Compound; Space group; Case; Theory; Remark; Highest optical phonon frequency at Γ [1/cm]; lab value
WReO6; P4/mmm; -; PET-MAD-S 1.6 (machine-learned potential); without LO-TO splitting; 898; -
Ca2ZnMoO6; I4/m; -; MACE-MPA-0 (machine-learned potential); without LO-TO splitting; 786; -
TaSbSe5; I4mm; -; MACE-MPA-0 (machine-learned potential); without LO-TO splitting; 253; -
SnGe9; R3m; -; MACE-MPA-0 (machine-learned potential); without LO-TO splitting; 266; -
α-tin; -; -; r2SCAN; without LO-TO splitting; 191; Sn (alpha (diamond cubic), Fd-3m): highest zone-centre phonon 196.7 cm⁻¹ (film, 300 K, Raman mapping)
NbTiAl10; P312; -; PET-OMat-S (machine-learned potential); without LO-TO splitting; 345; -
B8 beryllium sulfide; -; -; PBEsol; without LO-TO splitting; 597; -
InGa2AlO6; R3; -; MACE-MPA-0 (machine-learned potential); without LO-TO splitting; 650; -
Ga4Al4N7P; Cm; -; MACE-MPA-0+D3(BJ) (machine-learned potential); without LO-TO splitting; 742; -
SnPb2C3; Imm2; -; PBEsol; without LO-TO splitting; 603; -
half-Heusler NbFeBi; -; -; BLYP; without LO-TO splitting; 213; -
In2TlAlSbAs3; Cm; -; MACE-MPA-0 (machine-learned potential); without LO-TO splitting; 304; -
MgCdZn8O10; P3m1; -; MACE-MPA-0 (machine-learned potential); without LO-TO splitting; 563; -
Ru4PbSi3; R3; -; MACE-MPA-0 (machine-learned potential); without LO-TO splitting; 394; -
barium calcium tungstate; I4/m; -1.2% biaxial strain in the (110) plane; PBEsol; without LO-TO splitting; 832; unstrained Ba2CaWO6 (I4/m): highest zone-centre phonon 834 cm⁻¹ (powder, Raman)
wurtzite cadmium selenide; P63mc; +3% uniaxial strain along [0001]; Stillinger-Weber (force field); without LO-TO splitting; 256; -
chalcopyrite AgInSe2; I-42d; -; MACE-MPA-0 (machine-learned potential); without LO-TO splitting; 189; highest zone-centre phonon 219 cm⁻¹ (single crystal, polarised far-infrared reflectivity at room temperature)
bismuth antimonate; Cmmm; -; vdW-DF-cx; without LO-TO splitting; 650; BiSbO4 (C2/c): highest zone-centre phonon 783 cm⁻¹ (powder, Raman)
lithium indium telluride; P3m1; +2.25% biaxial strain in the (0001) plane; PBEsol; without LO-TO splitting; 347; -
hexagonal boron nitride; -; -; rev-vdW-DF2; without LO-TO splitting; 1346; highest zone-centre phonon 1367 cm⁻¹ (hexagonal, AA' stacking, infrared spectroscopy)
aluminum nitride; -; +0.8% biaxial strain in the (10-10) plane; PBE+D3(BJ); without LO-TO splitting; 715; AlN (F-43m): highest zone-centre phonon 646 cm⁻¹ (film, infrared spectroscopic ellipsometry)
Sc4YN5; C2/m; -; PET-MAD-S 1.6+D3(BJ) (machine-learned potential); without LO-TO splitting; 627; -
MgZnO2; P-4m2; +1.2% biaxial strain in the (100) plane; rigid-ion Morse (force field); without LO-TO splitting; 598; -
calcium iodide; P63mc; on the lattice of CdI2; PBE+D3(BJ); without LO-TO splitting; 252; -
tantalum nitride; P63mc; -; r2SCAN; without LO-TO splitting; 660; -
MgSnCSe; R3m; -1.6% uniaxial strain along [11-20]; PBEsol; without LO-TO splitting; 636; -
Li8HfO6; R-3; -; PBE; without LO-TO splitting; 662; -
GaAl3As3Bi; R3m; -; PBEsol; without LO-TO splitting; 360; -
wurtzite InP; P63mc; -0.8% uniaxial strain along [1-100]; GFN1-xTB (tight binding); without LO-TO splitting; 338; unstrained InP (zinc blende, F-43m): highest zone-centre phonon 302 cm⁻¹ (confocal micro-Raman)
PbSi2C3; Imm2; +1.6% uniaxial strain along [010]; PBE; without LO-TO splitting; 795; -
MoSeTe; -; two-dimensional crystal, +3% uniaxial strain along a shortest lattice vector; Stillinger-Weber (force field); without LO-TO splitting; 379; -
BaAlGe; P-6m2; -; PET-OMAD-S (machine-learned potential); without LO-TO splitting; 337; -